| crystal | space group | method | result | lab value |
|---|---|---|---|---|
| ferberite (iron tungstate) | - | DFT-r2SCAN | m_spin(Fe) 3.40 μB | ordered moment = 4.75 μB (for Fe, 30 K, neutron powder diffraction) |
| iron phosphorus trisulfide (FePS3) | C2/m, #12 | BEEF-vdW | m_spin(Fe) 3.33 μB | ordered moment = 4.52 μB (monoclinic layered, single crystal, for Fe, 2 K, single-crystal neutron diffraction) |
| FeSiO3 | Pbca | BLYP | m_spin(Fe) 3.27 μB | - |
| isoferroplatinum (Pt3Fe) | - | DFT-PBE | m_spin(Fe) 3.31 μB; m_spin(Pt) 0.00 μB | ordered moment = 3.3 μB (Cu3Au type, for Fe, 0 K, saturation moment) |